At the PBE0@PBE level, LaLuAl2O6 (No. 123) shows a computed bandgap energy of 5.59 eV.
According to SCAN, rock-salt tin monophosphide (No. 225) (+4.5% uniaxial strain along [001]) has a min. optical phonon freq. at Γ (imag. as negative) of -139.4 cm-1.
According to GGA-PBEsol, Cu6Ir3Pt (P-6m2) (at 8 GPa) has a near-Fermi-level density of states (DOS, window half-width ≈ 0.2 eV) of 0.908 states/eV per atom.
At the HSE06 hybrid DFT level, SrZrO3 (strontium zirconate) (No. 194) shows a computed direct gap E_g,dir of 4.944 eV.
At the LDA (VWN) level, NbN (niobium nitride) (No. 186) (at 9 GPa) shows a computed bandgap energy of 0.00 eV. In the lab, NbN (δ, cubic, Fm-3m) at ambient pressure shows a band gap of 0 eV (a metal, no gap).
According to DFT-LDA, InGa2Al3Sb6 (No. 6) has a computed bandgap energy of 0.44 eV.
At the MACE-MPA-0+D3(BJ) (machine-learned potential) level, α-cristobalite SiO2 (P41212) (+2.25% shear strain between [110] and [001]) shows a strain energy E_s of 1.525 meV per atom and a shear stress τ of 1.551 GPa.
According to PBE+U, Mn3SnO (No. 115) has a total magnetic moment per atom of 0.00 μ_B/atom.
According to GGA-PBEsol, BaCaTi2O6 (No. 38) has a volume per atom of 12.1 A^3/atom.
According to r2SCAN meta-GGA, NaLiSn4As4 (No. 10) (-1.6% biaxial strain in the (001) plane) has a volume per atom of 24.4 A^3/atom.
According to SevenNet-l3i5 (machine-learned potential), Co2WTeO8 (No. 3) has a G_H of 52.16 GPa, an aggregate Young's modulus Y (VRH) of 138.3 GPa, a Poisson's ratio from the Hill-averaged bulk and shear moduli of 0.326, a speed of sound (longitudinal, polycrystalline) of 5.475 km s⁻¹, a v_t (polycrystal) of 2.784 km s⁻¹ and an elastic-constant Debye temperature T_D of 412.0 K.
According to HSE06@PBE, thortveitite-type indium germanate (at 1.5 GPa) has a computed bandgap energy of 3.82 eV. Measurements on In2Ge2O7 (C2/m) at ambient pressure find a band gap of 4.43 eV.
At the AM05 level, rock-salt zirconium nitride (+1.5% biaxial strain in the (001) plane, other dimensions held) (remark: without LO-TO splitting) shows a maximum zone-center phonon frequency (no LO-TO splitting) of 497 cm-1.
At the DFT-LDA level, rock-salt VO (Fm-3m) shows a volume per atom of 8.5 A^3/atom. Experiment gives VO (Fm-3m) a volume of 8.74 Å³/atom (diffraction).
At the r2SCAN meta-GGA level, MnSe (manganese selenide) (No. 36) shows a G_H of 14.37 GPa, an aggregate Young's modulus Y (VRH) of 39.47 GPa, a highest spin moment of any atom of 4.262 Bohr magnetons, a Poisson's ratio from the Hill-averaged bulk and shear moduli of 0.374, a speed of sound (longitudinal, polycrystalline) of 4.006 km s⁻¹ and a v_t (polycrystal) of 1.798 km s⁻¹.
According to DFT-LDA, ordered Zr0.5Ti0.5O2 (No. 141) (+1% biaxial strain in the (100) plane) has a computed bandgap energy of 3.19 eV. When unstrained Zr0.5Ti0.5O2 (alloy, Pbcn) is measured, the band gap is 3.65 eV (diffuse reflectance at room temperature).
According to HSE06@PBE, TaNb3N4 (Pmm2) (+3% uniaxial strain along [010]) has a computed bandgap energy of 0.97 eV.
At the r2SCAN meta-GGA level, Al2B2N3P (No. 25) shows a near-Fermi-level density of states (DOS, window half-width ≈ 0.2 eV) of 0.148 states/eV per atom.
According to DFT-LDA, Sc2InN3 (P-3m1) has a compression modulus of 215 GPa.
According to GGA-PBEsol, CuZn2O3 (P63mc) (remark: doubtful) has a near-Fermi-level density of states (DOS, window half-width ≈ 0.4 eV) of 0.494 states/eV per atom.
According to MACE-MPA-0+D3(BJ) (machine-learned potential), KLaSn2O6 (No. 225) (remark: without LO-TO splitting) has a maximum zone-center phonon frequency (no LO-TO splitting) of 812 cm-1.
At the GGA-PBEsol level, GeTe (germanium telluride) (No. 194) shows a heat of formation of -0.04 eV per atom. In the lab, GeTe (R3m) shows a formation enthalpy of -7.8 kcal/mol (298 K).
At the GGA-PBEsol level, ZrTaAlC (P-3m1) shows a heat of formation of -0.62 eV per atom.
At the GGA-PBE level, CdSiN2 (No. 156) shows a volumetric mass density of 5.610 g/cc, a mean nearest-neighbour distance of 1.845 Å, a unit cell dimension a of 3.153 Å, a c-axis lattice parameter of 5.794 Å and an avg. NN distance at the Cd site (4 neighbors) of 2.208 Å.